Compound & Symmetry & experimental value & Theory & Volume [Å³ per atom] \\
\hline
PbFeO$_{2}$F & #99 & - & r2SCAN+U & 14.1 \\
Hf$_{2}$N$_{2}$Se & #164 & - & HSE06 & 14.9 \\
FeRhAs & #62 & - & r²SCAN & 13.7 \\
AcAlGe & P-6m2 & - & r²SCAN & 25.8 \\
Nowotny–Juza LiMgAs & - & - & r²SCAN & 19.5 \\
YScPd & #189 & - & r²SCAN & 23.1 \\
TlCu$_{2}$Se$_{2}$ & #139 & - & r2SCAN+rVV10 & 20.7 \\
LiBaNbO$_{4}$ & #82 & - & r²SCAN & 16.5 \\
MnU$_{2}$O$_{6}$ & #71 & - & PBEsol & 11.8 \\
NaZr$_{3}$Se$_{6}$ & #148 & - & r2SCAN+rVV10 & 26.4 \\
GdScB4 & P6/mmm & - & r²SCAN & 11.2 \\
Cu$_{3}$UO$_{6}$ & #148 & - & r2SCAN+U & 12.0 \\
EuGa$_{2}$O(BO$_{3}$)$_{2}$ & #5 & - & r²SCAN & 14.2 \\
NaMn2SbTe & P3m1 & - & r2SCAN+rVV10 & 26.4 \\
TiGe$_{2}$O$_{6}$ & #58 & - & r²SCAN & 9.7 \\
Dion–Jacobson layered perovskite CsBa$_{2}$Nb$_{3}$O$_{10}$ & - & volume 15.40 Å³/atom (diffraction) & PBE & 16.0 \\
Co$_{6}$RhIr & #225 & - & r²SCAN & 12.0 \\
BaCu$_{2}$S$_{2}$ & #164 & BaCu2S2 (Pnma): volume 19.51 Å³/atom (diffraction) & r2SCAN+rVV10 & 19.8 \\
Ba$_{2}$FeIrO$_{6}$ & #166 & - & r²SCAN & 13.5 \\
Li4TiO4 & I41/a & - & r²SCAN & 9.2 \\
Ag$_{3}$Au$_{5}$Se$_{2}$S$_{2}$ & #10 & - & r2SCAN+rVV10 & 22.3 \\
BaZnSiO4 & Cc & - & PBE & 15.4 \\
RbNaIn$_{2}$Te$_{4}$ & #7 & - & r²SCAN & 35.1 \\
EuHgBi$_{2}$ & #139 & - & r2SCAN+rVV10 & 28.5 \\